DFT results

Compound  Symmetry  Case  Method  Remark  Result  experiment
Ti2SiAsTe2  -  neutral point defect V_Si in a sheet, supercell size: 24 atoms  DFT (PBEsol)  -  DOS within ~0.4 eV of EF 0.497 states/eV per atom  -
Pd3Nb6S16Br2  Cm  close pair  r2SCAN+D3(BJ)  -  DOS within ~0.4 eV of EF 0.212 states/eV per atom  -
W2Ta3N5  #38  neutral point defect V_N (site 3 of 5), supercell size: 50 atoms  r2SCAN+SOC  -  DOS within ~0.4 eV of EF 0.301 states/eV per atom  -
CaPd2Sn  P63/mmc  -  hybrid DFT (HSE06)  -  DOS within ~0.4 eV of EF 0.415 states/eV per atom  -
TaZrCrC3  #44  point defect Si_C (site 3 of 3), on 1 of 15 sublattice sites  DFT (PBEsol)  -  DOS within ~0.4 eV of EF 0.393 states/eV per atom; spin polarisation near the Fermi level 7.55 %; net spin magnetic moment per cell 2.754 Bohr magnetons; largest on-site spin moment 1.473 Bohr magnetons  -
AlIn2Sc5  #69  point defect Si_Al, on 1 of 4 sublattice sites  HSE03  -  DOS within ~0.4 eV of EF 0.884 states/eV per atom  -
InScTe2  #160  neutral point defect H_i, supercell size: 28 atoms  OFR2  -  DOS within ~0.4 eV of EF 0.124 states/eV per atom  -
GaIr3Y2  #194  neutral point defect Y_Ir, supercell size: 36 atoms  DFT (r2SCAN)  -  DOS within ~0.4 eV of EF 0.589 states/eV per atom  -
211 MAX phase AlTa2C  -  point defect Hf_Ta, on 1 of 16 sublattice sites  BEEF-vdW  -  DOS within ~0.4 eV of EF 0.309 states/eV per atom  -
AlIr2HfSr  #119  neutral point defect V_Hf, supercell size: 25 atoms  r2SCAN+SOC  -  DOS within ~0.4 eV of EF 0.450 states/eV per atom  -
Ni3Fe3Mn2  #99  neutral point defect V_Mn (next to 4 Fe and 8 Ni), supercell size: 32 atoms  DFT (PBEsol)  doubtful  DOS within ~0.4 eV of EF 1.116 states/eV per atom; spin polarisation near the Fermi level -33.00 %  -
HgSn5Se6  #12  neutral point defect V_Sn (site 1 of 3), supercell size: 36 atoms  DFT (LDA)  -  DOS within ~0.4 eV of EF 0.340 states/eV per atom  -
NiCo2W  #123  neutral point defect Co_W, supercell size: 32 atoms  optB88-vdW  -  DOS within ~0.4 eV of EF 0.908 states/eV per atom; spin polarisation near the Fermi level -23.13 %; net spin magnetic moment per cell 6.104 Bohr magnetons; largest on-site spin moment 1.922 Bohr magnetons  -
TaCr3Ag2S8  #166  -  DFT (r2SCAN)  -  DOS within ~0.4 eV of EF 0.095 states/eV per atom; spin polarisation near the Fermi level 14.85 %; largest on-site spin moment 3.007 Bohr magnetons  -
Ti4N  #65  -  r2SCAN+D3(BJ)  -  DOS within ~0.4 eV of EF 0.740 states/eV per atom  -
Zn4Ag8La  #12  neutral point defect Ag_i, supercell size: 26 atoms  DFT (PBEsol)  -  DOS within ~0.4 eV of EF 0.371 states/eV per atom  -
LTO NiLa2O4  -  -  PBEsol+U  -  DOS within ~0.4 eV of EF 0.270 states/eV per atom; spin polarisation near the Fermi level -43.84 %; largest on-site spin moment 0.506 Bohr magnetons  ordered moment 1.7 μB (for Ni, roughly, by neutron diffraction)
Al4FeSc2Si2  #139  -  r2SCAN-L  -  DOS within ~0.4 eV of EF 0.430 states/eV per atom  -
Ga2Al4Au3La3  #8  -  DFT (r2SCAN)  -  DOS within ~0.4 eV of EF 0.477 states/eV per atom; ΔE_mix vs. R-3m LaAuGa2 and R-3m LaAuAl2 -0.027 meV per atom  -
La2Ir4RhGe3  P-4m2  neutral Ir-on-Ge antisite (4-fold site), 30-atom cell  SCAN+rVV10  -  DOS within ~0.4 eV of EF 0.602 states/eV per atom  -
Ti2Nb3CN4  P-6m2  -  rev-vdW-DF2  -  DOS within ~0.4 eV of EF 0.474 states/eV per atom  -
Sr3NbTi2O9  P-3m1  -  hybrid DFT (HSE06)  -  DOS within ~0.4 eV of EF 0.172 states/eV per atom  -
Co2AuCuN  P4/mmm  -  TASK  -  DOS within ~0.4 eV of EF 0.546 states/eV per atom; spin polarisation near the Fermi level -64.67 %; largest on-site spin moment 1.690 Bohr magnetons  -
Ag2Au  #70  -  DFT (r2SCAN)  -  DOS within ~0.4 eV of EF 0.272 states/eV per atom  -